Mn2 Ru3 V1 in P4/mmm | r2SCAN+SOC | Mn orbital moment for magnetization along the c axis 0.024 μB | Mn orbital moment for magnetization along the a axis 0.024 μB
B1 Ce1 Pt2 in P6_222 | r²SCAN | principal EFG component Vzz at the Pt site 26.0 ×10²¹ V/m² | ηQ(Pt) 0.48
Al3 Ba1 Ir1 in Imma, 193Ir Mössbauer spectroscopy | r²SCAN | quadrupolar splitting for Ir -2.15 mm/s | principal EFG component Vzz at the Ir site -12.4 ×10²¹ V/m² | ηQ(Ir) 0.92
ordered CdTe0.25Se0.75 in R3m | r2SCAN+rVV10 | one-dimensional rms displacement of Cd atoms at 298 K 0.159 Å | one-dimensional rms displacement of Te atoms at 298 K 0.152 Å | one-dimensional rms displacement of Se atoms at 298 K 0.136 Å
double perovskite Ba2NiOsO6 | HSE06 | computed band-gap energy 0.8 eV
Ir1 La2 in Pnma, 193Ir Mössbauer spectroscopy | r²SCAN | quadrupolar splitting for Ir 1.25 mm/s | principal EFG component Vzz at the Ir site 7.68 ×10²¹ V/m² | ηQ(Ir) 0.58
Co3Ni3Ir in P63/m | r²SCAN | principal EFG component Vzz at the Ir site -3.61 ×10²¹ V/m² | ηQ(Ir) 0.00 | Ir quadrupolar coupling magnitude 71.2 MHz | highest Ir NQR frequency 35.6 MHz
Ir1 Ni1 Pu1 in Imma | r²SCAN | Ir quadrupolar coupling magnitude 498 MHz | highest Ir NQR frequency 254 MHz
Rh(001) on SiO2(001) (α-cristobalite structure) | r2SCAN+rVV10 (remark: this method failed a lab check: a work of adhesion's change between two substrates) | work of separation (WoS) 0.72 J/m² | W_adh (upper limit 2 × metal surface energy) 0.72 J/m² | contact angle (CA) 140 deg
H6 Os1 Sr2 in Fm-3m, at 300 K | r²SCAN | median heat-carrier MFP 43 nm | median lifetime of heat-carrying phonons 19 ps
S2 Sc2 Te1 in Immm | r2SCAN+rVV10 | average linear thermal expansivity at T = 300 K 8.7 ppm/K | mean αL (300–1000 K) 9.4 ppm/K | mean linear CTE at 300 K (full QHA) 9.0 ppm/K | mode-averaged Grüneisen parameter ⟨γ⟩ at T = 300 K 0.92 | thermal pressure coefficient at 300 K 1.4 MPa/K | zero-point lattice expansion ΔV/V 0.47 % of volume
Mg2 O4 Si1 in Fd-3m, nitrogen-for-oxygen substitution, in the growth that favours it most | r2SCAN with HSE06 band edges | defect formation energy with EF halfway between the VBM and CBM 2.70 eV
Fe1 Pd12 Pt3 in P4/mmm | r2SCAN+SOC | Fe orbital moment for magnetization along the c axis 0.041 μB | Fe orbital moment for magnetization along the a axis 0.048 μB
Bi1 O6 Sb1 Sn1 in P312, niobium-for-tin substitution, in the growth that favours it most | r2SCAN with HSE06 band edges (remark: further charges may be stable) | defect formation energy with EF halfway between the VBM and CBM 0.17 eV
rock-salt YSb | revTPSS | mean atomic volume 29 Å³ per atom [observed: volume 29.28 Å³/atom (diffraction)]
Ce1 I4 K1 in C2/m | r2SCAN+rVV10 | exfoliation energy normalised by in-plane area 9.0 meV Å⁻² | exfoliation energy E_exf 61 meV per atom | ionization potential (IP) of the isolated layer 5.71 eV
Al1 Au1 Ca4 in P2_1/m | r²SCAN | principal EFG component Vzz at the Au site 10.6 ×10²¹ V/m² | ηQ(Au) 0.06 | Au quadrupolar coupling magnitude 141 MHz | highest Au NQR frequency 70.4 MHz
Pr2Ti2O5S2 in I4/mmm | HSE06 | a-axis electrical conductivity per relaxation time σ/τ of the undoped material at 900 K 5.2e-05 ×10¹⁸ per Ω m s
CdInAsS in R3m | r2SCAN+rVV10 | r.m.s. amplitude of thermal vibration of S along the c-axis at T = 298 K 0.115 Å | rms displacement of S perpendicular to c at 298 K 0.117 Å
Bi0.125La0.875VO4 in I4_1/amd, random substitutional alloy | HSE06 | computed Eg^SOC 4.54 eV
ZnZrO3 in R-3c, holes | HSE06+SOC | absolute Seebeck coefficient S(T = 900 K) at doping level N = 1e+18 cm⁻³ 856 μV/K | absolute Seebeck coefficient S(T = 900 K) at doping level N = 1e+19 cm⁻³ 658 μV/K | absolute Seebeck coefficient S(T = 900 K) at doping level N = 1e+20 cm⁻³ 460 μV/K | absolute Seebeck coefficient S(T = 900 K) at doping level N = 1e+21 cm⁻³ 268 μV/K
BaCa2YPt in P4/mmm | r²SCAN | ηQ(Ca) 0.09
Bi10O12(SeO4)3 in C2, Pb on Bi's site, site 4c at 0.24 0.5 0.82, in equilibrium with the phases into which the crystal would decompose | r2SCAN with HSE06 band edges (remark: further charges may be stable) | defect formation energy with EF halfway between the VBM and CBM -0.01 eV
K3 Np2 Pu1 Te6 in C2/m | r2SCAN+rVV10 | computed Eg^SOC 0.45 eV